First-principles data

1. Ag1 H2 Ti2 in I4/mmm, on the lattice of Ti2FeH2: SevenNet-l3i5 (machine-learned potential) (remark: without LO-TO splitting) top zone-centre optical mode 1643 cm⁻¹
2. B2NP in P-4m2, at 6 GPa: DFT-r2SCAN (remark: without LO-TO splitting) top zone-centre optical mode 941 cm⁻¹
3. niobium(IV) telluride in R3m: optB88-vdW (remark: without LO-TO splitting) top zone-centre optical mode 224 cm⁻¹ [lab value: NbTe2 (monoclinic distorted 1T, C2/m): highest zone-centre phonon 254.1 cm⁻¹ (Raman spectroscopy)]
4. Fe4 Re1 in I4/mmm: DFT-PBEsol (remark: without LO-TO splitting) top zone-centre optical mode 312 cm⁻¹
5. Bi1 Cu1 O1 Te1 in P4/nmm: DFT-PBEsol (remark: without LO-TO splitting) top zone-centre optical mode 379 cm⁻¹
6. La1 Ni1 Zr2 in P4/mmm: DFT-PBEsol (remark: without LO-TO splitting) top zone-centre optical mode 168 cm⁻¹
7. Al2 Mg1 O6 Ti1 in R3, -1.2% uniaxial strain along [0001]: DFT-HSE06 (remark: without LO-TO splitting) top zone-centre optical mode 740 cm⁻¹
8. Cu2 Ga3 in P-3m1, +2.25% uniaxial strain along [0001]: DFT-r2SCAN (remark: without LO-TO splitting) top zone-centre optical mode 210 cm⁻¹
9. Ba1 Ca1 Ge2 Zn2 in P-3m1: DFT-PBEsol (remark: without LO-TO splitting) top zone-centre optical mode 217 cm⁻¹
10. Cd1 I4 Nb1 in C2/m: rVV10 (remark: without LO-TO splitting) top zone-centre optical mode 197 cm⁻¹
11. barium monoferrite (BaFe2S4): HSE03 (remark: without LO-TO splitting) top zone-centre optical mode 396 cm⁻¹
12. Ba1 O4 Sr3 in Pm-3m, -1% biaxial strain in the (001) plane: DFT-HSE06 (remark: without LO-TO splitting) top zone-centre optical mode 314 cm⁻¹
13. ilmenite-type MnIrO3: MACE-MPA-0 (machine-learned potential) (remark: not the ground state; without LO-TO splitting) top zone-centre optical mode 542 cm⁻¹
14. Ga1 O8 V3 in Cm, -3.6% uniaxial strain along [010], other dimensions held: DFT-PBEsol (remark: without LO-TO splitting) top zone-centre optical mode 950 cm⁻¹
15. Al1 Cu1 Hf1 Rh1 in F-43m: DFT-PBEsol (remark: without LO-TO splitting) top zone-centre optical mode 260 cm⁻¹
16. CuAu-ordered Ga2AsSb: DFT-PBEsol (remark: without LO-TO splitting) top zone-centre optical mode 238 cm⁻¹
17. As3 Ga4 In1 N2 in R3m: PET-OMat-S (machine-learned potential) (remark: without LO-TO splitting) top zone-centre optical mode 560 cm⁻¹
18. Al1 Ca1 In1 S4 in Cmcm: DFT-PBEsol (remark: without LO-TO splitting) top zone-centre optical mode 463 cm⁻¹
19. In3Al2As3Sb2 in R3m, +3% biaxial strain in the (10-10) plane, other dimensions held: DFT-PBEsol (remark: without LO-TO splitting) top zone-centre optical mode 326 cm⁻¹
20. Ge2 S1 Se1 Te2 in Imm2: DFT-PBEsol (remark: without LO-TO splitting) top zone-centre optical mode 243 cm⁻¹
21. Pd5 Zr1 in Cmmm: DFT-HSE06 (remark: without LO-TO splitting) top zone-centre optical mode 201 cm⁻¹
22. Au1 Cr1 O2 in R-3m: SevenNet-0 (machine-learned potential) (remark: not the ground state; without LO-TO splitting) top zone-centre optical mode 609 cm⁻¹
23. caesium hexafluorohafnate in P-3m1: DFT-PBEsol (remark: without LO-TO splitting) top zone-centre optical mode 582 cm⁻¹
24. Ga1 O6 Sb1 Te1 in P312: DFT (LDA) (remark: doubtful: it relaxed to a cell whose proportions differ from the given one's by over 8%; without LO-TO splitting) top zone-centre optical mode 636 cm⁻¹